Simulation summary

When the (100) surface of BaLiTeF (P4/nmm) (8.9 Å film) is calculated with rSCAN, the calculated band gap is 2.39 eV.
When NbMo2WSe8 (Pmm2, no. 25) is calculated with rVV10, the calculated band gap is 0.00 eV.
When a nanosheet of indium(II) sulfide (P63/mmc, no. 194) (4 ML) is calculated with r²SCAN+D3(BJ), the calculated band gap is 1.50 eV. Experimentally, bulk InS (Pnnm) has a band gap of 1.9 eV (single crystal, 300 K, optical measurements).
We ran r²SCAN+rVV10 on rock salt scandium(III) nitride (Fm-3m, no. 225) and found that its calculated band gap is 0.33 eV. As measured, ScN (Fm-3m) has a band gap of 0.9 eV.
We ran GW (G0W0 from PBEsol) on Ga3BP4 (P-43m) and found that its calculated band gap is 1.59 eV.
We ran HSEsol on Ba2H3NO6 (P-62m, no. 189) and found that its calculated band gap is 4.23 eV.
We ran HSE06@PBE on tantalum(V) oxide (Pmmn, no. 59) and found that its calculated band gap is 4.07 eV. When Ta2O5 (phase not stated) is measured, the band gap is 3.9 eV.
When the (001) surface plane of Hg2P3Cl (C2/c, no. 15) (11.2-Å-thick slab) is calculated with HSE06@PBE, the calculated band gap is 0.55 eV.
When Sc3In (Pm-3m, no. 221) is calculated with DFT-LDA, the calculated band gap is 0.00 eV.
We ran PBE+D3(BJ) on the (110) surface of stishovite (SiO2) (P42/mnm) (11.8 Å film) and found that its calculated band gap is 3.91 eV. In experiments on bulk SiO2 (P42/mnm), the optical gap is 8.75 eV (single crystal, 290 K, optical absorption threshold).
We ran r²SCAN on the (100) surface plane of Si2CGe (Pmn21, no. 31) (8.4-Å-thick slab) and found that its calculated band gap is 0.49 eV.
We ran HSE06@PBE on a nanosheet of ordered Sb2Se1.5Te1.5 (Pm, no. 6) (layer number N = 1) and found that its calculated band gap is 0.88 eV. When bulk Sb2Se1.5Te1.5 (alloy) is measured, the optical gap is 0.09 eV (optical properties).
We ran GGA-PBE on stannic sulfide (Fd-3m, no. 227) and found that its calculated band gap is 1.17 eV. In the lab, SnS2 (P-3m1) shows a band gap of 2.28 eV (single crystal, 300 K, indirect, XPS and IPES).
When the (100) surface plane of yttrium monoaluminate (Pnma, no. 62) (8.0-Å-thick slab) is calculated with HSE06@PBE, the calculated band gap is 5.16 eV.
We ran PBE0 on NaSc3HgSb4 (P-43m) and found that its calculated band gap is 1.65 eV.
When HfSnSe2S2 (P1) is calculated with HSE, the calculated band gap is 0.45 eV.
When ordered Sb2S1.5Se0.5Te (Pm, no. 6) is calculated with r²SCAN+D4, the calculated band gap is 0.35 eV.
We ran DFT-LDA on the (11-20) surface plane of ordered AlP0.5As0.5 (R3m, no. 160) (5.9-Å-thick slab) and found that its calculated band gap is 0.23 eV.
We ran HSE06@PBE on Cs2NaBr3 (P-3m1, no. 164) and found that its calculated band gap is 5.21 eV.
We ran r²SCAN+SOC on ThAl2Pt (Cmcm) and found that its calculated band gap is 0.00 eV.
We ran GGA-PBEsol on the (010) surface plane of orthorhombic palladium monogermanide (3.5-Å-thick slab) and found that its calculated band gap is 0.00 eV.
When the (10-10) surface plane of dicalcium nitride hydride (P-3m1, no. 164) (6.0-Å-thick slab) is calculated with HSE06@PBE, the calculated band gap is 2.95 eV.
We ran HSE on the (110) surface plane of aluminium arsenide (4.1-Å-thick slab) and found that its calculated band gap is 2.66 eV. In experiments on bulk AlAs (cubic, F-43m), the band gap is 2.16 eV (indirect).
When the (010) surface plane of NbVO5 (Cm, no. 8) (9.2-Å-thick slab) is calculated with GGA-PBE, the calculated band gap is 1.69 eV.
We ran optB88-vdW on the (010) surface plane of ordered Hf0.5Ti0.5O2 (Pc, no. 7) (5.3-Å-thick slab) and found that its calculated band gap is 3.82 eV. When Hf0.5Ti0.5O2 (orthorhombic, Pbcn) is measured, the optical gap is 3.42 eV (film, as deposited, indirect allowed transition, XPS Hf:Ti 0.48:0.52, optical absorption).
When zinc blende cadmium(II) selenide (F-43m, no. 216) is calculated with HSE, the calculated band gap is 1.45 eV. As measured, it has a band gap of 1.7 eV (sphalerite, 300 K, direct).
We ran HSE on a sheet of In2TeSe (P63mc) (1 layer) and found that its calculated band gap is 1.92 eV.
When BaTeS2 (P-421m) is calculated with HSE06@PBE, the calculated band gap is 2.00 eV.
When the (11-20) surface plane of CuPt-ordered In0.5Al0.5P (R3m, no. 160) (6.1-Å-thick slab) is calculated with GLLB-SC, the calculated band gap is 1.67 eV. Experimentally, In0.5Al0.5P (alloy, F-43m) has a smallest direct gap of 2.69 eV (film, 5 K).
When TaVB4 (Immm, no. 71) is calculated with revPBE, the calculated band gap is 0.00 eV.
We ran HSE on MoSeTe (P3m1, no. 156) and found that its calculated band gap is 0.43 eV.
We ran HSE on the (11-20) surface plane of ordered InAs0.75Sb0.25 (P3m1, no. 156) (11.1-Å-thick slab) and found that its calculated band gap is 1.10 eV.